First-principles data

Mg₂AlGa₃O₈ (R-3m, No. 166), sheared by +4.5% between the [11-20] and [1-100] axes by r2SCAN → calculated minimum direct energy gap 4.298 eV
Sn₂O₃ (P2₁/c, No. 14) by RS-DDH → calculated minimum direct energy gap 2.548 eV
Ba4PI4Br (C2/m), -0.8% biaxial strain in the (100) plane by HSE06 → calculated minimum direct energy gap 2.361 eV
Hg₃In₃As₂PSe₃ (Cm, No. 8), biaxial ε_∥ = +3%, (010) plane by HISS+SOC → calculated minimum direct energy gap 0.346 eV, elastic strain energy 22.02 meV atom⁻¹, half-trace of the in-plane stress tensor (compression negative) 3.871 GPa
ordered Mg₀.₅Zn₀.₅O (P-3m1, No. 164), at p = 5 GPa by SCAN+rVV10 → calculated minimum direct energy gap 2.700 eV; vs experiment: Mg0.5Zn0.5O (alloy, P63mc): band gap 4.5 eV (film)
TaN (I4₁md, No. 109), biaxial ε_∥ = +2.4%, (001) plane by GW (G0W0@HSE06) → calculated minimum direct energy gap 1.141 eV
Sc₂AlN₃ (Pmmm, No. 47) by HSE06 → calculated minimum direct energy gap 1.470 eV
Be₄IrGa (F-43m, No. 216) by HSE06 → calculated minimum direct energy gap 1.066 eV
CdB₂PbO₆ (R-3, No. 148) by GW (G0W0@r2SCAN) → calculated minimum direct energy gap 3.484 eV
3R-MoSe₂, -1% uniaxial deformation along [11-20] by GLLB-SC → calculated minimum direct energy gap 2.021 eV; vs experiment: unstrained MoSe2 (P63/mmc): smallest direct gap 1.42 eV (bulk)
ordered Mg₀.₂₅Zn₀.₇₅O (R-3m, No. 166), at p = 4 GPa by HSE06 → calculated minimum direct energy gap 3.543 eV; vs experiment: Mg0.25Zn0.75O (alloy, wurtzite, P63mc): band gap 3.8 eV (film, 300 K, optical absorption)
Cd₃HgSTe₃ (Pm, No. 6) by r2SCANh → calculated minimum direct energy gap 1.021 eV
YScInN₃ (Imm2, No. 44), -1.5% biaxial strain in (001), no Poisson relaxation by RS-DDH → calculated minimum direct energy gap 2.342 eV
ScNaSe₂ (R3m, No. 160) by optB88-vdW → calculated minimum direct energy gap 1.939 eV
Sc2GaAlN4 (I-4) by HSE06 → calculated minimum direct energy gap 4.174 eV
LiCdAs (P6₃mc, No. 186) by HSE12 → calculated minimum direct energy gap 0.692 eV
CuBiOTe (P4/nmm), +1.5% uniaxial strain along [100] by HSEsol+SOC → calculated minimum direct energy gap 0.281 eV, elastic strain energy 1.403 meV atom⁻¹, tension-positive uniaxial stress 1.565 GPa
Rb2CdZrO4 (I-4), on the lattice of K2CdZrO4 by HSE06 (remark: doubtful: it relaxed to a cell whose proportions differ from the given one's by over 8%) → calculated minimum direct energy gap 4.641 eV
ZrSe₂ (R-3m, No. 166), biaxial ε_∥ = +0.75%, (0001) plane by HSEsol → calculated minimum direct energy gap 1.813 eV; vs experiment: unstrained ZrSe2 (P-3m1): smallest direct gap 1.61 eV
Sn₄ZnPbS₂Te₄ (Cm, No. 8) by r2SCAN0 → calculated minimum direct energy gap 1.621 eV
GeSb₂S₄ (R-3m, No. 166) by DD-RSH-CAM → calculated minimum direct energy gap 0.610 eV
Sb₂Te₂O₇ (C2/m, No. 12) by HSE06 → calculated minimum direct energy gap 3.611 eV
Rb₄AuCl₃ (Cmmm, No. 65) by TASK → calculated minimum direct energy gap 5.402 eV
In₅PAs₂Sb₂ (Imm2, No. 44) by HSE06 → calculated minimum direct energy gap 0.295 eV